Simulation summary

Formula; Symmetry; Method; V/N [A^3/atom]; lab value
tetragonal GaMn₆LuSi₅; #99; r2SCAN; 13.5; -
MoB; I41/amd; PBE; 10.4; volume = 10.23 Å³/atom (diffraction)
triclinic Pt₄Ni₃O₈; #2; r2SCAN+U; 11.3; -
NaInPo2; Pna21; r2SCAN+rVV10; 40.5; -
hexagonal ScBiCl₆; #174; r2SCAN+rVV10; 26.2; -
monoclinic RuCuKF₇; #15; r2SCAN; 14.9; -
pyrochlore Ti₂Y₂O₇; -; r2SCANh; 11.6; volume = 11.70 Å³/atom (293 K, diffraction)
triclinic AgRb₂AsS₄; #2; r2SCAN+rVV10; 27.4; -
monoclinic ScTl₅O₄; #11; r2SCAN+rVV10; 20.0; -
Cs2HfF6; P-3m1; r2SCAN+rVV10; 18.8; volume = 19.65 Å³/atom (diffraction)
rhombohedral CrAlO₃; #161; r2SCAN+rVV10; 9.1; -
orthorhombic SnO; #61; PBE; 22.3; SnO (P4/nmm): volume = 18.13 Å³/atom (296 K, diffraction)
rhombohedral RhTe₈; #148; r2SCAN+rVV10; 31.1; -
Rb2Ta4O11; P-3m1; r2SCAN; 14.5; -
orthorhombic PdLi₂O₂; #71; HSE06; 10.3; volume = 10.41 Å³/atom (diffraction)
orthorhombic Co₅YP₃; #63; r2SCAN; 12.6; -
trigonal Fe₄PbSrO₈; #157; r2SCAN; 14.7; -
orthorhombic Na₂H₄TeO₆; #43; r2SCAN+rVV10; 9.8; -
orthorhombic CdCsBS₃; #39; r2SCAN; 28.3; -
tetragonal Bi₈Ni₈Cs; #83; r2SCAN+rVV10; 23.6; -
monoclinic CuLi₇F₉; #8; r2SCAN; 8.9; -
cubic CdPt₄Sc; #216; r2SCAN; 17.4; -
rhombohedral FeMgO₃; #146; r2SCAN; 9.6; -
rhombohedral MnTlKCl₆; #146; r2SCAN+U; 27.9; -